DFT (LDA) predicts that YSi2VO8 (I-4m2) has a m_e* of 2.67 m_0.

AM05 gives NbBiLi2O6 (Amm2) a volume of 15.4 Å3/atom.

DFT-PBEsol gives NaLiNb2O6 (R3) (at 1.5 GPa) a calculated electronic band gap of 3.14 eV.

DFT-PBE predicts that Pd2PtTiSi4 (Pm) has a smallest first-neighbour distance of silicon of 2.474 Å and a maximum first-shell Si–neighbour separation r_max of 2.729 Å.

DFT-PBE predicts that NiFeB2 (Imma) (+4.5% biaxial strain parallel to (001)) has a density of electronic states g(E) within roughly 0.2 eV on either side of the Fermi level of 0.455 states/eV per atom, a DOS spin polarization near E_F of -54.48 % and a largest atomic spin magnetic moment of 0.959 μB.

PBE+U predicts that MnV3Na4O8 (P-1) has a volume of 11.1 Å3/atom.

DFT-PBE gives ReCd2C2 (Imm2) a density of electronic states g(E) within roughly 0.2 eV on either side of the Fermi level of 0.393 states/eV per atom.

DFT (r2SCAN) predicts that SrIn2As2 (P63/mmc) has a volume of 28.6 Å3/atom.

HSE06@PBE predicts that MgSiO3 (C2/m) (+4.5% biaxial strain parallel to (001)) has a calculated electronic band gap of 5.85 eV. Experiment gives unstrained MgSiO3 (enstatite, Pbca) a band gap of 8.8 eV (300 K, normal-incidence specular reflectance).

DFT-PBEsol gives L12 In3Sc a single-crystal elastic constant C44 of 27.85 GPa, a Poisson's ratio from the Hill-averaged bulk and shear moduli of 0.313, a polycrystalline longitudinal sound velocity of 3.749 km s⁻¹, a polycrystalline transverse sound velocity of 1.956 km s⁻¹ and a Θ_D (elastic) of 231.7 K.

DFT-PBE predicts that NbSSe (R3m) has a density of electronic states g(E) within roughly 0.2 eV on either side of the Fermi level of 0.886 states/eV per atom and an average electron speed at the Fermi level of 2.331 10⁵ m/s.

DFT-PBEsol gives NaN3 (C2/m) (at 1.5 GPa) (remark: without LO-TO splitting) a highest optical phonon frequency at Γ of 2263 cm^-1.

DFT-PBE predicts that LiCd (Pm-3m) (at 1 GPa) has a cell length a of 3.300 Å, a calculated density of 5.516 g/cm3, an average nearest-neighbour interatomic distance of 2.858 Å and a mean distance d_avg of the 8 nearest atoms from the Li site of 2.858 Å.

DFT-PBEsol gives ordered ZnS0.875Se0.125 (P3m1) (at 5 GPa) a harmonic average of the effective mass of holes over crystal directions of 0.426 m_0.

DFT (r2SCAN) predicts that cubic GaN has a volume of 11.7 Å3/atom. In the lab, GaN (P63mc) shows a volume of 11.52 Å³/atom (diffraction).

DFT-PBEsol predicts that ordered ZnSe0.5Te0.5 (P3m1) ([1-100]–[0001] shear strain: +3%) has a strain energy E_s of 1.464 meV per atom and a stress in shear of 0.617 GPa.